Simulation summary

HSE06@PBE run on (11-20)-oriented N2SiZn surface (space group No. 156), 4.6-Å-thick slab finished: theoretical minimum vertical band gap = 2.533 eV
HSE06@PBE run on (010)-oriented AlO2Rb surface (space group No. 33), 11.9-Å-thick slab finished: theoretical minimum vertical band gap = 4.389 eV
r²SCAN+rVV10 run on β-SbO2 (space group C2/c) finished: theoretical minimum vertical band gap = 2.962 eV [experiment: SbO2 (Pna21): band gap = 3.26 eV (powder, UV-vis absorption at room temperature)]
SCAN run on Ga2O3, (100)-oriented slab, ca. 12 Å thick finished: theoretical minimum vertical band gap = 2.525 eV
PBE0@PBE run on cubic InP (space group No. 216) finished: theoretical minimum vertical band gap = 1.796 eV [experiment: band gap = 1.35 eV (300 K)]
DFT (PBE) run on (110)-oriented Si-I surface, 3.8-Å-thick slab passivated with hydrogen finished: theoretical minimum vertical band gap = 2.139 eV [experiment: bulk Si (Fd-3m): smallest direct gap = 3.4 eV (300 K)]
HSE06@PBE run on (010)-oriented M'-O4TaY surface (space group No. 13), 16.3-Å-thick slab finished: theoretical minimum vertical band gap = 6.178 eV [experiment: bulk O4TaY (C2/c): optical gap = 5.0 eV (single crystal, absorption edge from Tauc plots of polarized transmittance)]
WC run on galena (PbS) (space group No. 225), (001) facet, 14.9-Å-thick slab finished: theoretical minimum vertical band gap = 0.760 eV [experiment: bulk PbS (rocksalt, Fm-3m): smallest direct gap = 0.41 eV (300 K)]
DFT (PBEsol) run on (100)-oriented alpha-cristobalite O2Si surface, 5.0-Å-thick slab finished: theoretical minimum vertical band gap = 5.744 eV [experiment: bulk O2Si (P42/mnm): optical gap = 8.75 eV (single crystal, 290 K, optical absorption threshold)]
HSE06@PBE run on Sn2BiNbO6 (space group R3), sheet, 1 layer finished: theoretical minimum vertical band gap = 4.155 eV
DFT-LDA run on (001)-oriented Al2Ga2O8Si surface (space group No. 12), 22.3-Å-thick slab finished: theoretical minimum vertical band gap = 1.741 eV
HSE06@PBE run on Ga2SeTe (space group No. 164), 2D form, N = 2 layers finished: theoretical minimum vertical band gap = 1.735 eV [experiment: GaTe0.5Se0.5 (alloy, monoclinic, C2/m): band gap = 1.8 eV (nanostructure, photoluminescence)]
HSE06 hybrid DFT run on tetragonal SiS2 (space group I-42d), (110) surface, 9.5 Å film finished: theoretical minimum vertical band gap = 3.542 eV
HSE06+D3(BJ) run on (100)-oriented theta-Al2O3 surface, 5.8-Å-thick slab finished: theoretical minimum vertical band gap = 5.896 eV [experiment: bulk Al2O3 (α, R-3c): band gap = 8.7 eV (single crystal)]
HSE06 hybrid DFT run on MoTe4W (space group No. 59), 2D form, 1-layer finished: theoretical minimum vertical band gap = 1.580 eV
r2SCAN meta-GGA run on (001)-oriented α-H2Mg surface, 9.0-Å-thick slab finished: theoretical minimum vertical band gap = 4.750 eV
HSEsol run on (010)-oriented AsGaIn2P2 surface (space group No. 9), 18.5-Å-thick slab finished: theoretical minimum vertical band gap = 1.619 eV
rSCAN run on (010)-oriented Al4AsP3 surface (space group No. 8), 9.8-Å-thick slab finished: theoretical minimum vertical band gap = 1.433 eV
PBE0@PBE run on (010)-oriented AgSeTl surface (space group No. 62), 9.2-Å-thick slab finished: theoretical minimum vertical band gap = 2.519 eV
HSEsol run on GaInS2 (space group No. 164), 2D form, 1-layer finished: theoretical minimum vertical band gap = 3.002 eV
HSE06@PBE run on Sn2GeSSe5 (space group Cm) finished: theoretical minimum vertical band gap = 1.123 eV
HSE06 hybrid DFT run on Al3O6Sc (space group No. 164) finished: theoretical minimum vertical band gap = 5.784 eV
rev-vdW-DF2 run on (010)-oriented PdSSe surface (space group No. 29), 5.9-Å-thick slab finished: theoretical minimum vertical band gap = 0.993 eV [experiment: bulk PdSSe (alloy, Pbca): band gap = 0.65 eV]
WC run on CGeSi4 (space group No. 2) finished: theoretical minimum vertical band gap = 0.460 eV